Computed values

r²SCAN gives a (110) slab of Zn$_2$Pt$_3$V (thickness ≈ 8 Å, indexed as {110} in the underlying tetragonal cell) a density of states N(E) averaged over approximately E$_F$ ± 0.2 eV of 0.692 states/eV per atom.
r2SCAN-L gives NiLaSrO$_4$ [Cmcm] (remark: doubtful: it includes the strain energy of another functional's geometry) a heat of formation of -2.59 eV atom⁻¹.
HISS gives a neutral tin-on-selenium antisite defect (SnSe) (next to 2 Hf and 1 Sn) in a sheet of Sn$_2$HfS$_3$Se$_3$ (27-site supercell) (remark: doubtful) a conduction band minimum below the vacuum level of 5.37 eV.
r2SCAN+SOC gives the (100) facet of AlIn$_2$N$_2$As [Imm2] (d$_{slab}$ = 7.3 Å) a conduction band minimum below the vacuum level of 4.32 eV.
HSE gives the (010) surface of PtNi4CuAl4 [Amm2] (3.8 Å film) a workfunction of 4.54 eV.
HSE predicts that substitutional arsenic on the selenium site (AsSe) (site 1 of 2) in ordered Mg$_{0.125}$Cd$_{0.875}$Se$_{0.375}$Te$_{0.625}$ [Cm] (sublattice concentration 1/6) has a theoretical largest gap near E$_F$ of 1.306 eV and a theoretical gap between the highest occupied and lowest unoccupied levels of 0.000 eV.
r²SCAN predicts that substitutional fluorine on the oxygen site (FO) in NiC$_4$N$_2$H$_8$O$_4$ [C2/m] (sublattice concentration 1/8) (remark: doubtful: it includes the strain energy of another functional's geometry) has a ΔE$_{sub}$ of 1.19 eV.
LMBJ predicts that substitutional arsenic on the sulfur site (AsS) (site 1 of 2) in 3R-molybdenum disulfide (with 12.5% arsenic) has a theoretical largest gap near E$_F$ of 0.552 eV and a theoretical gap between the highest occupied and lowest unoccupied levels of 0.000 eV.
r²SCAN gives the (001) facet of Mn$_4$CaGe$_6$ [I-42m] (d$_{slab}$ = 8.7 Å) a net spin moment of 1.12 μ_B/atom.
GGA-PBEsol predicts that the (110) surface of V4W5 [I4/mmm] (13.0 Å film) has a density of states N(E) averaged over approximately E$_F$ ± 0.2 eV of 0.783 states/eV per atom.
r²SCAN gives Au5In2Sb2 [P-3m1] an atomic volume of 22.6 Å³/atom.
HSE03 predicts that W$_5$MoTa$_{12}$ [P-1] (two dopants in close proximity) has a density of states N(E) averaged over approximately E$_F$ ± 0.4 eV of 0.845 states/eV per atom.
r²SCAN predicts that the (010) facet of AgBaF$_5$ [P-1] (d$_{slab}$ = 13.5 Å) has a specific surface energy of 0.46 J/m2.
PET-OMat-S (machine-learned potential) gives Ca substituting for Mg in MgY2Rh [P4/mmm] (1 in 8) a ΔE$_{sub}$ of 0.79 eV.
HSE predicts that SnGa$_2$CaO$_6$ [R-3] has a heat of formation of -2.14 eV atom⁻¹.
GGA-PBEsol gives substitutional yttrium on the lanthanum site (YLa) (site 1 of 2) in Sn$_4$La$_3$Ca$_3$ [Amm2] (sublattice concentration 1/9) a density of states N(E) averaged over approximately E$_F$ ± 0.4 eV of 0.653 states/eV per atom.
HSE predicts that a (001) slab of nickel monosilicide (NiSi) (~8 Å thick, outermost Ni replaced by Co) has a density of states N(E) averaged over approximately E$_F$ ± 0.2 eV of 0.235 states/eV per atom.
DFT-LDA gives substitutional cadmium on the aluminum site (CdAl) in ordered In$_{0.75}$Al$_{0.25}$As$_{0.25}$Sb$_{0.75}$ [P3m1] (sublattice concentration 1/4) a density of states N(E) averaged over approximately E$_F$ ± 0.4 eV of 0.181 states/eV per atom.
rMS-RPBEl predicts that substitutional ruthenium on the iron site (RuFe) in Ga$_2$NiFe [P4/mmm] (sublattice concentration 1/8) has a density of states N(E) averaged over approximately E$_F$ ± 0.4 eV of 0.536 states/eV per atom, a spin polarisation near the Fermi level of -24.22 %, a total spin magnetic moment of the cell of 13.54 μ_B and a largest single-site spin moment (m$_{max}$) of 2.364 μ_B.
DFT-LDA predicts that substitutional silicon on the arsenic site (SiAs) in InAsS$_3$ [Pnma] (sublattice concentration 1/8) (remark: doubtful) has a total spin magnetic moment of the cell of 0.257 μ_B and a largest single-site spin moment (m$_{max}$) of 0.056 μ_B.
SevenNet-0 (machine-learned potential) gives the (100) facet of Al$_5$NiPdCa [Imm2] (d$_{slab}$ = 9.8 Å) a specific surface energy of 0.98 J/m2.
r²SCAN predicts that substitutional sulfur on the arsenic site (SAs) (site 3 of 5) in ordered In$_{0.25}$Ga$_{0.75}$As$_{0.625}$Sb$_{0.375}$ [P3m1] (sublattice concentration 1/15) (remark: doubtful: the moment doesn't fit the electron count, so bands are partly filled on this k-mesh) has a total spin magnetic moment of the cell of 0.572 μ_B and a largest single-site spin moment (m$_{max}$) of 0.048 μ_B.
r²SCAN predicts that substitutional gallium on the nitrogen site (GaN) in silver tetracyanoborate (AgBC$_4$N$_4$) [P-43m] (sublattice concentration 1/16) has a cell parameter a of 5.793 Å, an average distance from the dopant site to its nearest neighbor of 1.898 Å and a relative variation of the volume per atom of 2.276 %.
HSE gives substitutional hafnium on the strontium site (HfSr) in cubic strontium titanate [Pm-3m] (sublattice concentration 1/8) (remark: doubtful: the moment doesn't fit the electron count, so bands are partly filled on this k-mesh) a theoretical largest gap near E$_F$ of 3.475 eV, a theoretical gap between the highest occupied and lowest unoccupied levels of 0.000 eV, a total spin magnetic moment of the cell of 0.523 μ_B and a largest single-site spin moment (m$_{max}$) of 0.083 μ_B. As measured, undoped SrTiO3 (Pm-3m) has a band gap of 3.2 eV (powder, photoelectrochemical photocurrent spectrum).